First-principles data

At the DFT (PBEsol) level, CoRh4Si2 (R-3m) (remark: without LO-TO splitting) shows a maximum zone-center phonon frequency (no LO-TO splitting) of 331 cm-1. At the r2SCAN+D3(BJ) level, C28H12F4N4O2S2 (P-1) (remark: without LO-TO splitting) shows a maximum zone-center phonon frequency (no LO-TO splitting) of 3209 cm-1. According to DFT (PBEsol), Zn4Ru4MgLi3 (Cm) (remark: without LO-TO splitting) has a maximum zone-center phonon frequency (no LO-TO splitting) of 525 cm-1. At the PET-OMat-S (machine-learned potential) level, Cd2Ca3As4 (C2/m) (remark: without LO-TO splitting) shows a maximum zone-center phonon frequency (no LO-TO splitting) of 205 cm-1. According to r2SCAN+D3(BJ), CS2 (Pnma) (under an applied pressure of 2 GPa) (remark: without LO-TO splitting) has a maximum zone-center phonon frequency (no LO-TO splitting) of 1572 cm-1. When CS2 (Cmce) at ambient pressure is measured, the highest zone-centre phonon is 1530 cm⁻¹ (ATR infrared). According to MACE-MPA-0 (machine-learned potential), CrCo5Cu2 (I4/mmm) (remark: without LO-TO splitting) has a maximum zone-center phonon frequency (no LO-TO splitting) of 235 cm-1. According to MACE-MPA-0 (machine-learned potential), Ni2RuCdC (P4/mmm) (remark: without LO-TO splitting) has a maximum zone-center phonon frequency (no LO-TO splitting) of 427 cm-1. According to r2SCAN+D3(BJ), 1T-HfS2 (P-3m1) (remark: without LO-TO splitting) has a maximum zone-center phonon frequency (no LO-TO splitting) of 339 cm-1. Measurements on it find a highest zone-centre phonon of 340.2 cm⁻¹ (1T, 300 K, Raman scattering). According to SevenNet-0 (machine-learned potential), Mn4WTi (P-3m1) (remark: without LO-TO splitting) has a maximum zone-center phonon frequency (no LO-TO splitting) of 314 cm-1. According to DFT (PBEsol), MnNa2F6 (P-31m) (remark: without LO-TO splitting) has a maximum zone-center phonon frequency (no LO-TO splitting) of 592 cm-1. According to PET-MAD-S 1.6 (machine-learned potential), Tl3La4 (R-3) (remark: without LO-TO splitting) has a maximum zone-center phonon frequency (no LO-TO splitting) of 107 cm-1. At the MACE-MPA-0 (machine-learned potential) level, Pt3AgCa2 (R-3m) (remark: without LO-TO splitting) shows a maximum zone-center phonon frequency (no LO-TO splitting) of 208 cm-1. At the DFT (PBEsol) level, LaMg6Ca (P-6m2) (remark: without LO-TO splitting) shows a maximum zone-center phonon frequency (no LO-TO splitting) of 225 cm-1. At the PET-MAD-S 1.6 (machine-learned potential) level, HfBe2 (P6/mmm) (+1.5% [11-20] uniaxial strain) (remark: without LO-TO splitting) shows a maximum zone-center phonon frequency (no LO-TO splitting) of 586 cm-1. According to DFT (PBEsol), Ga2SiSe (I-42d) (remark: without LO-TO splitting) has a maximum zone-center phonon frequency (no LO-TO splitting) of 402 cm-1. According to SevenNet-l3i5 (machine-learned potential), Bi4Sc5Se (Immm) (remark: without LO-TO splitting) has a maximum zone-center phonon frequency (no LO-TO splitting) of 193 cm-1. According to SevenNet-l3i5 (machine-learned potential), Pb3SeO6 (R-3) (remark: without LO-TO splitting) has a maximum zone-center phonon frequency (no LO-TO splitting) of 598 cm-1. According to SevenNet-l3i5 (machine-learned potential), Al2Cu2NiPtTi2 (P-4m2) (remark: without LO-TO splitting) has a maximum zone-center phonon frequency (no LO-TO splitting) of 278 cm-1. At the MACE-MPA-0 (machine-learned potential) level, Ti3MoRh2 (P-3m1) (remark: without LO-TO splitting) shows a maximum zone-center phonon frequency (no LO-TO splitting) of 249 cm-1. At the DFT (PBEsol) level, Ti3Y5N8 (I4/mmm) (C2/m configuration, 58% heteroatomic pairs) (remark: without LO-TO splitting) shows a maximum zone-center phonon frequency (no LO-TO splitting) of 657 cm-1. At the r2SCAN meta-GGA level, Ni3CrS4 (P-43m) (remark: without LO-TO splitting) shows a maximum zone-center phonon frequency (no LO-TO splitting) of 474 cm-1. According to PET-OMat-S (machine-learned potential), Pd4Pt3Ge4 (P3m1) (remark: without LO-TO splitting) has a maximum zone-center phonon frequency (no LO-TO splitting) of 230 cm-1. At the DFT (PBEsol) level, PdMnCo2 (P4/nmm) (remark: without LO-TO splitting) shows a maximum zone-center phonon frequency (no LO-TO splitting) of 276 cm-1. At the DFT-LDA level, NiGe2 (Fm-3m) (remark: without LO-TO splitting) shows a maximum zone-center phonon frequency (no LO-TO splitting) of 206 cm-1.